Simulation summary

* Mn3Sn2S2 (R-3m, rhombohedral), neutral S vacancy (V_S), 28-atom simulation cell: PBEsol net spin moment of the cell 20 μB, largest spin moment on one atom 1.784 μB
* Cs2MgCl4 (I4/mmm, tetragonal), (1 0 0) surface plane, d_slab = 10.1 Å: HSE06 mean distance to the nearest neighbour 2.765 Å, distance between the film's outermost nuclei 8.259 Å, shortest distance between two atoms 2.415 Å
* La4SnSb2 (I-42d, tetragonal), Ge at the Sn position (Ge_Sn), on 1 of 4 sublattice sites: TASK density of states within about 0.4 eV of the Fermi level 0.821 states/eV per atom
* Sc3Rh2PdGa3 (P31m, trigonal), neutral Sc antisite on the Rh site (Sc_Rh), supercell size: 27 atoms, reference: pure elements: vdW-DF3-opt2 (remark: doubtful: it includes the strain energy of another functional's geometry) defect formation energy 2.4 eV
* orthorhombic BaSi2 (Pnma, orthorhombic), Re at the Si position (Re_Si) (site 2 of 3), on 1 of 16 sublattice sites: PBEsol (remark: doubtful: the moment doesn't fit the electron count, so bands are partly filled on this k-mesh) net spin moment of the cell 0.607 μB, largest spin moment on one atom 0.327 μB
* Cu6MnWSe8 (P-4m2), neutral Se-on-Cu antisite (site 2 of 3), 32-atom cell: PBEsol net spin moment of the cell 7 μB, largest spin moment on one atom 3.301 μB
* Si6CGe5 (C222), Ga substituting for Si (next to 1 C), 1 in 12: PBEsol calculated gap between filled and empty levels 0.000 eV
* La2Pt3AgSn4 (P-4m2): r2SCAN+SOC density of states within about 0.4 eV of the Fermi level 0.428 states/eV per atom
* RbZnInAs2 (C2/m, monoclinic), (1 0 0) surface plane, d_slab = 20.2 Å: HSE06 ionization potential 4.0 eV
* Heusler NbCo2Al, (1 1 0) surface plane, d_slab = 8.3 Å: r2SCAN (remark: doubtful) work function 4.5 eV
* Sc2O2ClBr, Te substituting for Br in a sheet, 1 in 4: BLYP (remark: doubtful: it includes the strain energy of another functional's geometry) substitution energy 2.6 eV
* Pd2NiAu3Sn6 (C2/m), (100) surface, 10.8 Å film: HSE06 calculated band gap 0.0 eV
* K2PbO3 (Cmc21), P substituting for O (next to 2 Pb), 1 in 18: DD-RSH-CAM net spin moment of the cell 1 μB, largest spin moment on one atom 0.390 μB
* GeCu2O4 (C2/c, monoclinic), Zn at the Ge position (Zn_Ge), on 1 of 4 sublattice sites: MS2 net spin moment of the cell 0.001 μB, largest spin moment on one atom 0.558 μB
* monoclinic Cu2GeS3: r2SCAN energy of formation -0.4 eV per atom [measured: formation enthalpy -213.7 kJ/mol (298 K, EMF with Cu4RbCl3I2 solid electrolyte)]
* ZrSi2 (C2/c, monoclinic), vanadium at the Zr position, on 1 of 10 sublattice sites: SCAN+rVV10 (remark: doubtful: it includes the strain energy of another functional's geometry) substitution energy 1.9 eV
* Ti4NbCN4 (I4/mmm, tetragonal), (0 0 1) surface plane, d_slab = 10.6 Å: r2SCAN work function 2.8 eV
* Sr2AgCu3Sb4 (C222): PBEsol+D3 density of states within about 0.4 eV of the Fermi level 0.309 states/eV per atom
* BiAlB2O6 (C2), Ge substituting for Al, 1 in 4: r2SCAN (remark: doubtful: it relaxed to a cell whose proportions differ from the given one's by over 8%) net spin moment of the cell 1 μB, largest spin moment on one atom 0.186 μB
* Cs2NiH4 (I4/mmm, tetragonal): HSE06 lattice constant a 6.278 Å, lattice constant c 8.337 Å, density 3.321 g/cm³, mean distance to the nearest neighbour 1.990 Å, shortest distance between two atoms 1.538 Å
* Nb2GaC MAX phase (P63/mmc, hexagonal), S at the C position (S_C), on 1 of 8 sublattice sites: r2SCAN (remark: doubtful) substitution energy 1.4 eV
* FeCo2 (R3m, rhombohedral): r2SCAN density of states within about 0.4 eV of the Fermi level 0.782 states/eV per atom, spin polarisation near the Fermi level -69.47 %, largest spin moment on one atom 3.035 μB
* ordered In0.5Ga0.5As0.75Sb0.25 (Fmm2, orthorhombic), Ge at the Sb position (Ge_Sb), on 1 of 4 sublattice sites: SOGGA substitution energy 0.6 eV
* β-GaS (P63/mmc), Si substituting for S, 1 in 16: LDA (remark: doubtful: it includes the strain energy of another functional's geometry) substitution energy 3.6 eV